Q: What does r²SCAN+rVV10 give for a neutral vacancy on the O sublattice (V_O) in monoclinic ZnPbB2O5 (C2) (O-rich conditions)?
A: The defect formation energy is 5.09 eV.

Q: What does GGA-PBEsol give for hexagonal SnZr6Mg (P-6m2)?
A: The bulk modulus is 99 GPa.

Task: estimate the HSE result for monoclinic MoSrBa2O6 (C2/m).
Answer: calculated least direct gap 3.66 eV and calculated band gap with spin-orbit coupling 3.53 eV

Task: estimate the r²SCAN+rVV10 result for tetragonal Ta5Sb4 (I4/m).
Answer: calculated band gap 0.00 eV

Task: estimate the rev-vdW-DF2 result for orthorhombic GaAsSe3 (Cmc2_1).
Answer: density 5.51 g/cm³ and energy above competing phases 59 meV/atom

Q: What does r²SCAN+rVV10 give for alpha-OsP4 (P21/c)?
A: The energy of formation is -0.46 eV per atom.

Task: estimate the r²SCAN result for YGeSi (Cmcm).
Answer: volume 20.9 Å³ per atom

Q: What does the study of a defect (r²SCAN+rVV10, against HSE06's band edges, with one trapped carrier's self-interaction removed) give for a Cu-for-Mg substitution (Cu_Mg) in rhombohedral ordered Mg0.5Hg0.5Se0.5S0.5 (R3m)?
A: The defect's formation energy in mid-gap, under the growth that favours it is 0.25 eV.

Q: What does r²SCAN give for the (100) facet of triclinic Ti8Al7SbN16 (P-1)?
A: The surface energy is 1.11 J/m².

Q: What does r²SCAN+rVV10 give for orthorhombic Ba4AsBr5 (Immm)?
A: The volume is 39.6 Å³ per atom.

Task: estimate the a search for surface states (r²SCAN) result for cubic double perovskite barium magnesium tungstate (remark: may differ on a face or cut of like energy).
Answer: calculated semilocal surface band gap 2.88 eV

In the lab, CaSnO3 (Pnma) shows a band gap of 4.4 eV (powder, diffuse reflectance) and a density of 5.572 g/cm³ (perovskite type, X-ray cell volume).
Q: What does HSE give for perovskite calcium stannate?
A: The calculated least direct gap is 4.32 eV, the calculated band gap with spin-orbit coupling is 4.23 eV, the density is 5.57 g/cm³ and the energy above competing phases is -9 meV/atom.

Q: What does r²SCAN give for a F interstitial (F_i) in orthorhombic TaHf2C3 (Pnma)?
A: The change of the cell's net moment with one F atom added is 0.00 μB.

Q: What does r²SCAN give for orthorhombic AlCa3As3 (Pnma)?
A: The density is 3.59 g/cm³, the energy above competing phases is -30 meV/atom and the cohesive energy is 3.90 eV/atom.

Q: What does the study of a defect in HSE06 (with r²SCAN's lattice and size correction) give for Ta on Hf's site in cotunnite HfO2 (Pnma)?
A: The defect's donor level by HSE06, below the conduction-band bottom is 0.60 eV, the defect's acceptor level by HSE06, above the valence-band top is 4.78 eV and the defect's deepest level by HSE06, from the nearer band edge is 0.60 eV.

Q: What does HSE give for rhombohedral Sn3Sr14As12 (R3)?
A: The calculated least direct gap is 1.51 eV and the calculated band gap with spin-orbit coupling is 1.46 eV.

Task: estimate the r²SCAN+rVV10 result for the (001) surface of Sr(PF6)2 (P-4m2).
Answer: ionization potential 10.88 eV

Task: estimate the r²SCAN result for Ni2HfSi (Pnma).
Answer: mean surface energy of the equilibrium shape 2.26 J/m², share of the equilibrium shape on its main form of face 18.6 %, flatness of the equilibrium shape 1.04, elongation of the equilibrium shape 1.01, sphericity of the equilibrium shape 0.96 and formation energy of a 5 nm particle -0.525 eV per atom

Task: estimate the the study of a defect (r²SCAN, against HSE06's band edges) result for interstitial Ga in ZnMoO4 (P-1).
Answer: defect's formation energy in mid-gap, under the growth that favours it 1.92 eV and interstitial's formation energy in mid-gap, from its element -0.26 eV

Task: estimate the r²SCAN+rVV10 result for rock-salt lanthanum arsenide (Fm-3m).
Answer: calculated band gap 0.00 eV

Q: What does r²SCAN+DMFT at 600 K with a fixed double counting give for LaCoNi4 (Cmmm) (double counting: fixed, kelvin: 600)?
A: The magnetic ions' share of the states at the poorer edge of the gap by DMFT, taken as 0 if there is no gap or a wide band sets it is 0.00 %.

Task: estimate the the study of doping limits (r²SCAN, against HSE06's band edges) result for olivine-type Mg2SiS4.
Answer: n-type doping limit below the conduction-band bottom 0.95 eV and p-type doping limit above the valence-band top 0.16 eV

Task: estimate the r²SCAN result for orthorhombic Cu6La5 (Cmmm).
Answer: energy of formation -0.16 eV per atom

Task: estimate the HSE result for tetragonal ordered HfGe0.5Si0.5O4 (I-4).
Answer: net moment 0.00 μB per atom

Task: estimate the r²SCAN result for an O interstitial (O_i) in tetragonal Au2Pd5Ta (I4/mmm).
Answer: binding energy of one added O atom 0.77 eV, volume that one added O atom takes up 10.5 Å³ and change of the cell's net moment with one O atom added 0.00 μB

Task: estimate the r²SCAN+rVV10 result for wadeite-type SnRb2Si3O9.
Answer: net moment 0.00 μB per atom

Q: What does r²SCAN give for the (101) facet of β1-ZnNi (remark: on (101), nearest to Ni)?
A: The barrier to splitting adsorbed H2S in r2SCAN is 0.07 eV and the transition-state energy for splitting H2S in r2SCAN is -0.32 eV.

Task: estimate the r²SCAN result for Zn2GeSiP4 (I-4).
Answer: energy of formation -0.35 eV per atom

Task: estimate the r²SCAN0 result for triclinic FeCa16Si7O32 (P1) (remark: the magnetic order is undecided).
Answer: largest atomic moment 3.00 μB and magnetisation 0.07 T

Q: What does r²SCAN give for Y3Cu4Ge4 (Immm)?
A: The shear modulus is 74 GPa and the Young's modulus is 180 GPa.

Task: estimate the r²SCAN result for the (001) facet of tetragonal Dy2Ba3O6 (I4/mmm) (remark: 4f levels left out).
Answer: ionization potential 4.08 eV

Q: What does r²SCAN give for monoclinic ScSbO4 (P2/c)?
A: The volume is 11.7 Å³ per atom.